Simulation summary

rev-vdW-DF2 gives CdSnO2 (Pmn21) a V/N of 15.8 A^3/atom.

OFR2 predicts that AsCu3 (Pm-3m, cubic) has a V/N of 12.6 A^3/atom. In the lab, AsCu3 (P-3c1) shows a volume of 13.48 Å³/atom (diffraction).

vdW-DF2 gives Ba6NiCu (P-31c, trigonal) a V/N of 49.4 A^3/atom.

PET-OMat-S (machine-learned potential) predicts that Nb5Mn4Ru (P4/mmm, tetragonal) ((001) biaxial strain, ε = +1%) has a V/N of 15.0 A^3/atom.